Calculated properties

monoclinic BiSO3F (P21/m), (010) surface plane, 14.2 Å thick film
functional: PBEsol
surface energy: 0.25 J/m^2

wurtzite indium arsenide (P63mc), Si(In), sublattice concentration 1/18
functional: r2SCAN
a-axis lattice constant: 4.311 angstrom
c lattice constant: 7.018 angstrom
doped-site bond distance d_avg, averaged over the 4 nearest neighbours: 2.426 angstrom
volumetric strain based on volume per atom: -0.837 %

tetragonal Nb5Ru (P4/mmm), (110) surface plane, 9.1 Å thick film
functional: PBEsol
electronic density of states near the Fermi level (within about 0.2 eV): 1.117 states/eV per atom

orthorhombic Hf3Ru4Ge (Pmmm), As(Ge), sublattice concentration 1/4
functional: PET-OMat-S (machine-learned potential)
substitution energy: 0.62 eV

VN (I41md), (110) surface, 5.6 Å film
functional: r2SCAN+rVV10
electron affinity χ: 3.11 eV

hexagonal LaNi6Si4 (P-6m2), V(Si)[0] (9-fold site), 33-atom simulation cell
functional: optPBE-vdW
electronic density of states near the Fermi level (within about 0.4 eV): 0.571 states/eV per atom

Au4Hf2ZrSn4 (Fmm2), Zn substituting for Sn (site 1 of 2), 1 in 12
functional: DD-r2SCANH
theoretical largest gap near E_F: 0.262 eV

rhombohedral CaAgF3 (R3c), (11-20) surface plane, 11.9 Å thick film
functional: HISS
electron affinity χ: 2.70 eV

tetragonal Ba2La4As3N2 (I4/mmm), (101) surface plane, 14.3 Å thick film
functional: HISS
E_vac − E_F: 1.65 eV

hexagonal CrSnO2 (P63/mmc), V(Sn)[0], 32-atom simulation cell
functional: r2SCAN+rVV10
net spin magnetization integrated over the cell: 23.66 μ_B
largest atomic spin magnetic moment: 2.617 μ_B

tetragonal Mg2Rh2Al (P4/mbm), Pb(Mg), sublattice concentration 1/12
functional: HSE03
electronic density of states near the Fermi level (within about 0.4 eV): 0.254 states/eV per atom

orthorhombic Hf2Ta4Si3Ge (Amm2)
functional: PET-MAD-S 1.6 (machine-learned potential)
isotropic shear modulus μ (Hill approximation): 106.2 GPa
Young's modulus E in the Hill approximation: 262.2 GPa
maximum zone-centre vibrational frequency of the computational cell: 429.0 cm^-1
mixing energy relative to HfTa2Si2 and HfTa2Ge2 in the P4/mbm structure: -1.016 meV per atom
Hill-averaged Poisson ratio: 0.235
v_L (polycrystal): 4.952 km s⁻¹

calcite-type titanium borate (R-3c), Mn(Ti), sublattice concentration 1/8
functional: r2SCAN
remark: doubtful: the run may have ended in a false, metastable or unconverged electronic or spin state
DOS spin polarization near E_F: 99.91 %

trigonal scandium(III) sulfide (P-3m1), two-dimensional structure, 3-layer-thick film
functional: r2SCAN+D3(BJ)
electron affinity χ: 5.16 eV

monoclinic In5Ga3As8 (Pm), In(i)[0], 32-atom simulation cell, with respect to the elemental phases
functional: r2SCAN
remark: doubtful
formation energy E_f: 3.25 eV

RhPt (I41/amd)
functional: r2SCAN
electronic density of states near the Fermi level (within about 0.2 eV): 1.647 states/eV per atom
mean Fermi speed: 3.907 10⁵ m/s

monoclinic MgCd2Zn2O5 (Cm)
functional: DD-r2SCANH
theoretical largest gap near E_F: 2.585 eV
theoretical ε(lowest unoccupied) − ε(highest occupied): 2.585 eV

cubic Cs2NaCrF6 (Fm-3m), (110) surface plane, 6.1 Å thick film
functional: HSE06
surface energy: 0.34 J/m^2

orthorhombic ZrIrAs (Imm2), As(i)[0], 24-atom simulation cell, with respect to the elemental phases
functional: vdW-DF-cx
remark: doubtful: it includes the strain energy of another functional's geometry
formation energy E_f: 2.50 eV

trigonal Ti10Ga6C (P-31m)
functional: r2SCAN+SOC
ΔH_f: -0.60 eV per atom

hexagonal K6AsBi (P-6m2), (11-20) surface plane, 11.9 Å thick film
functional: HISS
ionization potential: 2.67 eV

tetragonal Mg2Sc2Ag3Zn (P-4m2), Ag(Mg)[0], 32-atom simulation cell, with respect to the elemental phases
functional: HSE06
remark: doubtful: it includes the strain energy of another functional's geometry
formation energy E_f: 0.45 eV

bcc Fe (Im-3m), Ag substituting for Fe, 1 in 32
functional: r2SCAN
electronic density of states near the Fermi level (within about 0.4 eV): 0.707 states/eV per atom
DOS spin polarization near E_F: -62.78 %
largest atomic spin magnetic moment: 2.770 μ_B

tetragonal Ta2MoWN2 (P4mm)
functional: WC
remark: doubtful: it includes the strain energy of another functional's geometry
mixing energy relative to TaMoN and TaWN in the P4/nmm structure: -2.257 meV per atom

orthorhombic cadmium diphosphide, In(Cd), sublattice concentration 1/8
functional: HSE06
theoretical largest gap near E_F: 1.911 eV
theoretical ε(lowest unoccupied) − ε(highest occupied): 0.000 eV
observed: undoped CdP2 (P43212): band gap = 2.02 eV (single crystal, 293 K)

Au5Cu3 (P4/mmm), (110) surface, 4.0 Å film
functional: PBEsol
theoretical energy band gap: 0.00 eV

orthorhombic copper germanium selenide (Cmc21)
functional: HLE16
absorption edge at α = 10 μm⁻¹: 1.071 eV
R(589 nm): 30.18 %
refractive index at 589 nm: 2.776
k at 589 nm: 1.283
refractive index at 193 nm: 2.161
k at 193 nm: 1.162

rhombohedral Sc4PtNi2Au (R-3m)
functional: PET-OMat-S (machine-learned potential)
cell volume per atom: 17.5 Å3/atom

trigonal AuAgCuIn (P3m1)
functional: HSE06
remark: doubtful: it includes the strain energy of another functional's geometry
ΔH_f: 0.04 eV per atom

Ni2CuSb, (110)-oriented film, ≈10 Å thick, Cu → Au substitution at the outermost Cu sites
functional: r2SCAN
electronic density of states near the Fermi level (within about 0.2 eV): 0.571 states/eV per atom

NbNiAl2 (P4/mmm)
functional: PET-OMat-S (machine-learned potential)
lowest optical phonon frequency at Γ (imaginary shown as negative): 144.5 cm^-1

tetragonal CdZnTe2 (P-4m2), Hg(Zn), sublattice concentration 1/8
functional: HSE06
a-axis lattice constant: 4.519 angstrom
c lattice constant: 12.74 angstrom
doped-site bond distance d_avg, averaged over the 4 nearest neighbours: 2.829 angstrom
volumetric strain based on volume per atom: 1.195 %